DFT results

thulium nickel borocarbide (TmNi₂B₂C) (space group I4/mmm) was studied in HSEsol, where its energy of formation equals -0.6 eV per atom.
chalcopyrite magnesium silicon diphosphide was studied in vdW-DF-cx, where its energy of formation equals -0.4 eV per atom.
Within DFT (r2SCAN), clathrate-I Cu₃Ba₄Ge₂₀ is found to have an energy of formation of -0.3 eV per atom.
As measured, Fe2Gd (Fd-3m) has a formation enthalpy of -34.79 kJ/mol (298 K, solution calorimetry in molten Al). cubic Laves phase Fe₂Gd was studied in optB88-vdW, where its energy of formation equals -0.1 eV per atom.
Within rev-vdW-DF2, PbVO2(SeO3)F (space group Pbca) is found to have an energy of formation of -1.8 eV per atom.
Within AM05, Sc2Al (space group P63/mmc) is found to have an energy of formation of -0.3 eV per atom.
Experiment gives AgTi (P4/nmm) a formation enthalpy of -3.199 kJ/mol (powder, direct synthesis calorimetry). Within DFT-PBE, gamma-CuTi-type AgTi is found to have an energy of formation of -0.1 eV per atom.
Within DFT (r2SCAN), SnMgSrSe₄ (space group Fdd2) is found to have an energy of formation of -1.3 eV per atom.
Experimentally, Cu2ZnSnS4 (I-4) has a formation enthalpy of -467.6 kJ/mol. Within HSE06, corrected for spin-orbit coupling, kesterite-type copper zinc tin sulphide is found to have an energy of formation of -0.6 eV per atom.
In the lab, Cu2Sb (P4/nmm) shows a formation enthalpy of -12 kJ/mol (thermochemical compilation). Within rVV10, cuprostibite (dicopper antimonide) is found to have an energy of formation of 0.1 eV per atom.
Pb₅S₂I₆ (space group C2/m) was studied in r²SCAN+D4, where its energy of formation equals -0.7 eV per atom.
In the lab, Li2SiO3 (Cmc21) shows a formation enthalpy of -1649.5 kJ/mol (orthorhombic, 298.15 K). dilithium metasilicate (Li₂SiO₃) (space group Cmc2₁) was studied in rVV10, where its energy of formation equals -2.7 eV per atom.
barium manganese arsenide (BaMn₂As₂) (space group I4/mmm) was studied in BEEF-vdW, where its energy of formation equals -0.7 eV per atom.
When LaAlO3 (R-3c) is measured, the formation enthalpy is -1801.6 kJ/mol (perovskite, 298 K). Within SCAN, rhombohedral lanthanum aluminium oxide is found to have an energy of formation of -3.7 eV per atom.
Within BLYP, AuNb₃ (space group Pm-3n) is found to have an energy of formation of -0.1 eV per atom.
Within optB86b-vdW, dimorphite (tetraarsenic trisulfide) is found to have an energy of formation of -0.1 eV per atom.
Measurements on ZrCl4 (P2/c) find a formation enthalpy of -962.32 kJ/mol. Within DFT-PBE, zirconium chloride (ZrCl₄) (space group P2/c) is found to have an energy of formation of -1.9 eV per atom.
Measurements on ZrO2 (α, P21/c) find a formation enthalpy of -1094 kJ/mol (298 K). c-zirconium(IV) oxide was studied in vdW-DF3-opt2, where its energy of formation equals -3.6 eV per atom.
Within BLYP, AlNb₄C₃ MAX phase is found to have an energy of formation of -0.5 eV per atom.
olivine-type lithium nickel phosphate was studied in LAK, where its energy of formation equals -2.3 eV per atom.
dicobalt boride (Co₂B) (space group I4/mcm) was studied in r²SCAN0, where its energy of formation equals 0.0 eV per atom.
CsSbSe2 (space group P21/c) was studied in AM05, where its energy of formation equals -0.7 eV per atom.
In experiments on YSi (Cmcm), the formation enthalpy is -135 kJ/mol (298 K). Within rVV10, CrB-type yttrium monosilicide is found to have an energy of formation of -0.8 eV per atom.
In the lab, SiI4 (Pa-3) shows a formation enthalpy of -45.3 kcal/mol (298 K). silicon(IV) iodide (SiI₄) (space group Pa-3) was studied in vdW-DF-cx, where its energy of formation equals -0.3 eV per atom.